DFT results

Crystal  Symmetry  System  Method  Remark  Result  measured
silver  Im-3m  -  AM05  -  mean atomic volume 16.8 Å³ per atom  Ag (Fm-3m): volume = 17.06 Å³/atom (diffraction)
Cd1 Mg1 O4 Zn2  Amm2  ε = +1.5% along [010], all other strain components zero  r²SCAN+D3(BJ)  -  m<sub>e</sub>* 0.23 mₑ  -
Si1 Ta1 Zr1  Ima2  -  r²SCAN  -  electronic DOS in a window of about ±0.2 eV centered on the Fermi energy 0.512 states/eV per atom  -
RuCo2  Amm2  -  LDA  -  electronic DOS in a window of about ±0.2 eV centered on the Fermi energy 1.340 states/eV per atom; spin polarisation near the Fermi level 8.03 %; largest local spin magnetic moment μ<sub>spin</sub> 1.045 μ_B  -
As1 I1 W1  P-6m2  -  rev-vdW-DF2  -  ρ<sub>calc</sub> 9.961 g/cm^3; average nearest-neighbour interatomic distance 2.689 Å; cell parameter a 3.389 Å; c 12.93 Å; average of the 3 shortest interatomic distances from the As site 2.565 Å  -
O6 Sn1 Sr2 Ti1  I4/m  -  SevenNet-0+D3(BJ) (machine-learned potential)  -  mean atomic volume 12.7 Å³ per atom  -
O1 P1 Pb1 Y1  P4/mmm  -  MACE-MPA-0 (machine-learned potential)  without LO-TO splitting  top zone-centre optical mode 272 cm^-1  -
Cu1 Ni1 Se2  P3m1  -  LDA  doubtful: it includes the strain energy of another functional's geometry  formation energy -0.09 eV/atom  -
Ag3Cu3Sn2  Pm  +2.4% biaxial strain in the (001) plane  PET-MAD-S 1.6 (machine-learned potential)  -  energy relative to the unstrained structure 3.268 meV atom⁻¹; average of the two in-plane principal stresses (tension taken as positive) 1.447 GPa  -
rutile germanium dioxide  P4<sub>2</sub>/mnm  relaxed from the Pnnm structure  PBE  -  relative energy E<sub>rel</sub> (reference: Pbcn structure) -37.10 meV atom⁻¹  -
Ni3 Pt5  Cmm2  biaxially strained by -1% in the (100) plane  LDA  -  electronic DOS in a window of about ±0.2 eV centered on the Fermi energy 1.807 states/eV per atom; spin polarisation near the Fermi level -39.49 %; largest local spin magnetic moment μ<sub>spin</sub> 0.715 μ_B  -
Ge1 O6 Ti1 Zn2  R3  -  MACE-MPA-0 (machine-learned potential)  -  G<sub>H</sub> 82.83 GPa; Young's modulus (Voigt–Reuss–Hill average) 215.3 GPa; elastic stiffness constant C<sub>11</sub> 330.4 GPa; elastic stiffness constant C<sub>12</sub> 148.1 GPa; elastic stiffness constant C<sub>13</sub> 104.8 GPa; elastic stiffness constant C<sub>33</sub> 260.7 GPa  -